DFT results

anti-ReO3 Cu₃N by r²SCAN (remark: without LO-TO splitting) → highest zone-center phonon frequency 668 cm-1; vs measured: Cu3N (cubic anti-ReO3, Pm-3m): highest zone-centre phonon 629.1 cm⁻¹ (film, FTIR reflectivity and transmissivity)
CaVZnF₆ in P312, #149, (0001) biaxial strain, ε∥ = +3.6%, ε⊥ = 0 by GGA-PBEsol (remark: without LO-TO splitting) → highest zone-center phonon frequency 396 cm-1